DFT results

compound	symmetry	system	functional	remark	result
wurtz-stannite Cu2MgSiS4	-	-	a search for surface states (r2SCAN+rVV10)	-	computed extent of unoccupied surface states into the band gap 0.00 eV; computed intrusion of filled surface bands into the bulk gap 0.00 eV; computed part of the energy gap Eg taken up by surface states 0.00 eV
Y5ScN6	#12	(10-1) face	r²SCAN	-	E_surf 1.1 J/m2
La2Mo2O9	P1	-	r2SCAN+rVV10	-	shear modulus 37 GPa; tensile modulus 99 GPa
Ca3Al2O6	#166	-	HSE	-	computed electronic band gap 4.7 eV
GdNi5	P6/mmm	-	r²SCAN	-	elongation ratio of the Wulff shape 1.09; Wulff shape flatness 1; area fraction of the dominant facet family in the Wulff shape 32 %; average surface energy of the equilibrium crystal shape 2.08 J/m2; E_form (5 nm NP) -0.061 eV per atom; sphericity (Wulff construction) 0.98
tetragonal Gd2Mo3O12	-	-	r2SCAN, with HSE06's ε∞	-	maximum phonon frequency ω_max at Γ (with NAC) 1003 1/cm
Pb27CuSn8Te36	Pm	-	r2SCAN+rVV10	-	mass per unit volume 7.70 g/cc; energy above the lowest-energy combination of other phases 16 meV atom⁻¹; atomization energy per atom 3.28 eV per atom; density of states at the Fermi level 0.14 per eV per atom
Pt6AlSn	#123	-	r²SCAN	-	mass per unit volume 17.61 g/cc; energy above the lowest-energy combination of other phases 1 meV atom⁻¹; atomization energy per atom 5.68 eV per atom; density of states at the Fermi level 0.48 per eV per atom
Sc2CuSi	#11	-	r2SCAN+rVV10	-	elongation ratio of the Wulff shape 1.08; Wulff shape flatness 1.03; area fraction of the dominant facet family in the Wulff shape 28 %; average surface energy of the equilibrium crystal shape 1.502 J/m2; E_form (5 nm NP) -0.362 eV per atom; sphericity (Wulff construction) 0.91
Ho5CuS4	C2/m	(31-1) surface	r²SCAN	-	E_surf 1.1 J/m2
Hf5Sn3B	P63/mcm	(0001) surface	r²SCAN	-	WF 3.5 eV
Ta2V3Ru	P-3m1	-	r2SCAN+rVV10	-	bulk modulus B0 222 GPa
KAlTe2	#140	-	HSE06+D3	-	formation enthalpy -0.9 eV per atom
Zr4AlN2	Cmcm	(130) surface	r²SCAN	-	E_surf 1.7 J/m2
ZrPtZn	#63	-	r²SCAN	-	shear modulus 52 GPa; tensile modulus 140 GPa
SrPbCl2F2	#99	(100) face	r²SCAN	a learned potential puts a cut that couldn't be used 0.24 J/m² lower	ionization potential (semilocal DFT) 7.29 eV; E_vac − E_CBM (semilocal DFT) 2.71 eV
HfSeI	#59	-	r²SCAN	-	cell volume per atom 30 A^3/atom
Sr3(BO3)P	#194	-	PBEsol ΔSCF, scaled to measurement	-	est. first 4f-to-5d transition energy of Ce(III) in absorption 2.89 eV
La2FeSn4	Amm2	(001) surface	RPBE	-	RPBE molecular adsorption energy of N2 -0.15 eV
Li2NiW2O8	P-1	-	r2SCAN+U	-	computed direct gap Eg^dir 3.75 eV
K2PbIn2O6	#12	-	r²SCAN	-	formation enthalpy -1.6 eV per atom
BaTl2Sb	#99	-	r2SCAN+rVV10	-	cell volume per atom 34 A^3/atom
Zn15MoO16	#8	(041) face	r²SCAN	-	E_surf 0.9 J/m2
Na2CN2	#12	-	the study of doping limits (r2SCAN, against HSE06's band edges)	-	n-type doping limit below the conduction band minimum 0.422 eV; lowest Fermi level attainable by p-type doping, referenced to the VBM 1.23 eV